DFT results

Li2NbVSe4 in P-6m2 by DFT (r2SCAN) -> ΔEf -1.1 eV/atom
FeW3 in Fm-3m by DFT (PBEsol) -> softest optical mode frequency at q = 0 (negative if unstable) 154.4 1/cm
MgAs₂O₆ in P3̄1m by DFT (r2SCAN) -> electron effective mass m* 0.38 mₑ
Sr₆IrO in P3̄1m, +1.6% uniaxial strain along [0001] by HISS -> density of states within about 0.2 eV of the Fermi energy 0.573 states/eV per atom, energy relative to the unstrained structure 2.060 meV atom⁻¹, stress along the uniaxial loading direction (positive for tension) 0.970 GPa
Li₂CdTe₂ in P2₁/m by DFT (PBEsol) -> electron effective mass m* 0.34 mₑ
SnSSe in Pbcm by DFT (LDA) -> total energy with respect to the Ima2 configuration with 71% unlike-atom pairs -4.227 meV atom⁻¹
NaAlSe₂ in I4̄2d, -1.6% uniaxial strain along [110] by PET-OMat-S+D3(BJ) (machine-learned potential) (remark: doubtful: it relaxed to a cell whose proportions differ from the given one's by over 8%) -> average volume per atom 25 Å³/atom; vs experiment: unstrained NaAlSe2 (C2/c): volume = 24.88 Å³/atom (diffraction)
BeSe in P63/mmc by GLLB-SC -> electron effective mass m* 0.39 mₑ
Ba5Bi2O2 in P4/mmm by DFT (PBEsol) (remark: doubtful: the gap is so narrow that the bands may be inverted) -> electron effective mass m* 0.14 mₑ
HfTiFe₃Sb₂ in R3m, on the lattice of HfTiFe3As2 by hybrid DFT (HSE06) -> calculated lowest direct bandgap 1.982 eV, median optical excitation energy 4.252 eV
Zr₂N₂Te in P3̄m1, +1.5% uniaxial strain along [11-20], other dimensions held by r²SCAN-L -> calculated band gap Eg 0.0 eV
GaBi in I4/m, at 1 GPa by PET-OMat-S (machine-learned potential) -> average volume per atom 27 Å³/atom
MgNi₄Ga₃ in R3̄m, at 2 GPa by SCAN+rVV10 -> density of states within about 0.2 eV of the Fermi energy 0.433 states/eV per atom
Rh4NiAgZn6 in I4/mmm by DFT (r2SCAN) -> average volume per atom 13 Å³/atom
Ga₃Al₂P₄Sb in Imm2, +3% biaxial strain in the (001) plane by DFT (PBEsol) -> electron effective mass m* 0.18 mₑ
Co₂Ag₂CuRh in C2/m by DFT (LDA) -> net magnetization 0.7 μB/atom
Li₃N (lithium nitride) in Pm3̄m by DFT (LDA) -> average volume per atom 14 Å³/atom; vs experiment: Li3N (P6/mmm): volume = 11.36 Å³/atom (diffraction)
VNO₂F₆ in C2/m by r²SCAN+D3(BJ) -> ΔEf -2.0 eV/atom
Ni₂Ag₆In in Immm by DFT (r2SCAN) -> density of states within about 0.2 eV of the Fermi energy 0.359 states/eV per atom
Hf₄AlC₂Se in P6̄m2 by PET-MAD-S 1.6 (machine-learned potential) -> average volume per atom 16 Å³/atom
LiIn5S4Se4 in P-42m by DFT (PBEsol) -> modulus of rigidity (Hill average) 15.47 GPa, Young's modulus E in the Hill approximation 39.34 GPa, elastic stiffness constant C11 46.72 GPa, elastic stiffness constant C12 32.48 GPa, elastic stiffness constant C13 19.86 GPa
Co₃Al₂ in P4/mmm, +0.5% biaxial strain in the (001) plane by DFT (PBEsol) -> net magnetization 0.4 μB/atom
zinc aluminate spinel in Fd3̄m, +1% uniaxial strain along [110] by DFT (PBEsol) -> energy relative to the unstrained structure 0.738 meV atom⁻¹, stress along the uniaxial loading direction (positive for tension) 2.723 GPa
HfV₂Ta₆C₆ in Immm by AM05 -> density of states within about 0.4 eV of the Fermi energy 0.475 states/eV per atom